First-principles data

Crystal	Space group	Case	Functional	Remark	Result	experimental value
SnSb2Te4	R-3m, No. 166	-1.2% biaxial strain in the (0001) plane	rVV10	without LO-TO splitting	maximum zone-center phonon frequency (no LO-TO splitting) 157 cm-1	unstrained SnSb2Te4 (rhombohedral septuple-layer, R-3m): highest zone-centre phonon = 162.4 cm⁻¹ (single crystal, 300 K, Raman)
Cs2PuBr3Cl3	P1, No. 1	-	PBEsol	doubtful: the gap is so narrow that the bands may be inverted	conduction-band effective mass 2.80 m0	-
Hf2ZrVN4	P-6m2, No. 187	-	PBEsol	-	calculated energy gap 0.0 eV	-
ordered LaAl0.5Ga0.5	C2, No. 5	-	HSE03	-	volume per atom 29 Å3/atom	-